Computed values

We ran HSE06 hybrid DFT on CsInCl₂ [No. 166] and found that its calculated band gap is 3.58 eV.

When CaMgZnAl [No. 216] is calculated with r2SCAN meta-GGA, the density of states within about 0.2 eV of the Fermi level is 0.279 states/eV per atom and the mean Fermi velocity is 10.01 10⁵ m/s.

When La₃YIn₄S₁₂ [No. 6] is calculated with r2SCAN meta-GGA, the lowest optical phonon at the zone centre (negative if imaginary) is 29.85 cm⁻¹, the mean electronic relative permittivity is 7.345 and the long-wavelength refractive index (mean over directions) is 2.710.

When LuPd2Sn [Fm-3m] is calculated with GGA-PBEsol, the volume is 18.1 Å³/atom. In experiments on LuPd2Sn (Fm-3m), the volume is 18.34 Å³/atom (diffraction).

When ordered Sc₀.₆In₀.₄N [No. 166] is calculated with GGA-PBEsol, the volume is 11.7 Å³/atom.

When Cu₂CdSiO₄ [No. 12] is calculated with PBE0, the volume is 11.6 Å³/atom.

When ZnLuNO [No. 51] is calculated with GGA-PBEsol, the mean electron effective mass is 0.24 m_e.

We ran HSE06 hybrid DFT on TaAg₂Al₃ [No. 99] and found that its lowest optical phonon at the zone centre (negative if imaginary) is 33.01 cm⁻¹.

When CaAuInGa [C2/m] (at 1.5 GPa) is calculated with PET-OMat-S (machine-learned potential), the lowest optical phonon at the zone centre (negative if imaginary) is 59.85 cm⁻¹.

When ordered ScW₀.₅Mo₀.₅ [No. 99] is calculated with r2SCAN meta-GGA, the formation energy is 0.05 eV/atom.

When AgAlS₂ [No. 156] (-0.8% (11-20) biaxial strain) is calculated with r2SCAN meta-GGA, the calculated band gap is 2.35 eV. In the lab, unstrained AgAlS2 (chalcopyrite, I-42d) shows a band gap of 3.13 eV.

We ran PET-MAD-S 1.6 (machine-learned potential) on ZrMoS₄ [No. 59] (remark: doubtful: it includes the strain energy of another functional's geometry) and found that its formation energy is -1.23 eV/atom.

We ran GGA-PBEsol on RbTlSe [No. 160] (using the RbTlS cell parameters) (remark: without LO-TO splitting) and found that its highest zone-center phonon frequency is 150 cm-1.

We ran r2SCAN+D3(BJ) on Hf2SnS6 [P-3m1] (at 1 GPa) (remark: without LO-TO splitting) and found that its highest zone-center phonon frequency is 368 cm-1.

When Tl2PbI4 [C2/m] is calculated with DD-RSH-CAM, the calculated band gap is 3.13 eV.

When Hf₃TaCN₃ [No. 47] is calculated with MS0, the volume is 11.4 Å³/atom.

We ran GGA-PBEsol on PdCuPO [P4/nmm] and found that its density of states within about 0.2 eV of the Fermi level is 0.606 states/eV per atom, its shear modulus (Hill average) is 21.64 GPa, its Young's modulus (Hill average) is 61.12 GPa, its elastic constant C11 is 176.5 GPa, its elastic constant C12 is 133.2 GPa and its elastic constant C13 is 80.77 GPa.

We ran HSE06 hybrid DFT on SnPbS₂ [No. 164] and found that its calculated band gap is 0.00 eV. In experiments on SnPbS2 (Pnma), the optical gap is 1.05 eV.

We ran HISS on hexagonal YSi₂ (uniaxial strain ε = +1.2% along [1-100]) (remark: without LO-TO splitting) and found that its highest zone-center phonon frequency is 458 cm-1.

We ran DFT-LDA on TaRu₃ [No. 194] and found that its formation energy is -0.15 eV/atom.

When In₂AlAs₂Sb [No. 119] (at 3 gigapascals) is calculated with GGA-PBEsol (remark: without LO-TO splitting), the highest zone-center phonon frequency is 339 cm-1.

We ran OFR2 on Ta2WMo [P4/mmm] and found that its volume is 16.5 Å³/atom.

When Hf₂VMo₂ [No. 166] (uniaxial strain ε = +1.2% along [11-20]) is calculated with r2SCAN meta-GGA, the lowest optical phonon at the zone centre (negative if imaginary) is 119.9 cm⁻¹.

We ran r2SCAN meta-GGA on CdZn4Te4S [I-4] and found that its calculated smallest direct gap is 1.650 eV.

We ran MACE-MPA-0 (machine-learned potential) on Ag₅In [No. 189] and found that its volume is 18.7 Å³/atom.

We ran r2SCAN meta-GGA on NbV₂Zn₃ [No. 12] and found that its volume is 14.2 Å³/atom.

We ran r2SCAN meta-GGA on Zn₆SeS₅ [No. 189] and found that its volume is 16.8 Å³/atom.

When Hf₃NbRu₂Zn₂ [No. 107] is calculated with PET-OMAD-S (machine-learned potential), the volume is 16.7 Å³/atom.

We ran r2SCAN meta-GGA on LuScIn₄S₈ [No. 12] and found that its volume is 23.9 Å³/atom.

When SrCaSb [No. 139] is calculated with r2SCAN meta-GGA (remark: without LO-TO splitting), the highest zone-center phonon frequency is 215 cm-1.

We ran HSE06 hybrid DFT on BiInO₂S [No. 99] (remark: doubtful) and found that its hole mass (harmonic mean over directions) is 0.825 m_e.

We ran HSE06 hybrid DFT on Si3GeC6 [Cm] (+0.75% biaxial strain in the (100) plane) and found that its volume is 10.1 Å³/atom.